{"formula": "actinium(III) chloride (AcCl3)", "sg": "P63/m", "xc": "r2SCAN+D4", "volume [Å³ per atom]": 29, "lab value": "volume 28.74 Å³/atom (diffraction)"}
{"formula": "lutetium silver ruthenium oxide (LuAg2RuO4)", "sg": "C2/m", "xc": "SevenNet-0 (machine-learned potential)", "volume [Å³ per atom]": 14}
{"formula": "cadmium indium aluminum oxide (CdInAlO4)", "sg": "R3m", "xc": "MACE-MPA-0 (machine-learned potential)", "volume [Å³ per atom]": 13}
{"formula": "lead magnesium molybdenum oxide (Pb2MgMoO6)", "sg": "I4/m", "case": "-2% equibiaxial strain in (001)", "xc": "LDA", "volume [Å³ per atom]": 12}
{"formula": "BaAlBO3F2", "sg": "P-62c", "case": "-1.5% equibiaxial strain in (0001)", "xc": "PET-OMAD-S (machine-learned potential)", "volume [Å³ per atom]": 12, "lab value": "unstrained BaAlBO3F2 (P63/m): volume 12.12 Å³/atom (diffraction)"}
{"formula": "cubic ZrO2", "sg": "Fm-3m", "xc": "PBE", "volume [Å³ per atom]": 11, "lab value": "volume 10.99 Å³/atom (diffraction)"}
{"formula": "barium cadmium telluride (BaCdTe2)", "sg": "R-3m", "case": "under 6 GPa", "xc": "PBE", "volume [Å³ per atom]": 32}
{"formula": "ordered Rb2S0.5Te0.5", "sg": "R-3m", "xc": "PBE", "volume [Å³ per atom]": 46}
{"formula": "ordered Ge0.25Si0.75O2", "sg": "Pmmm", "xc": "rigid-ion Morse (force field)", "volume [Å³ per atom]": 9}
{"formula": "MnFe2Ni9", "sg": "P4/mmm", "case": "+0.5% biaxial strain in the (001) plane", "xc": "PBEsol", "volume [Å³ per atom]": 11}
{"formula": "GeSi3", "sg": "P2/m", "case": "-0.8% biaxial strain in the (100) plane", "xc": "r2SCAN", "volume [Å³ per atom]": 20}
{"formula": "ScB5P6", "sg": "P-62m", "case": "under 2 GPa", "xc": "PBE+D3(BJ)", "volume [Å³ per atom]": 15}
{"formula": "FeCoPtNi intermetallic", "sg": "Pm", "case": "-1.5% [100] uniaxial strain", "xc": "PBEsol", "volume [Å³ per atom]": 12}
{"formula": "Y2O3", "sg": "P42/mcm", "xc": "PBEsol", "volume [Å³ per atom]": 16, "lab value": "Y2O3 (Ia-3): volume 14.90 Å³/atom (295 K, diffraction)"}
{"formula": "CdIn2S4", "sg": "Fd-3m", "xc": "PBE", "volume [Å³ per atom]": 24, "lab value": "volume 22.48 Å³/atom (diffraction)"}
{"formula": "GaBPAs", "sg": "P3m1", "case": "-1.6% biaxial strain in the (0001) plane", "xc": "r2SCAN", "volume [Å³ per atom]": 16}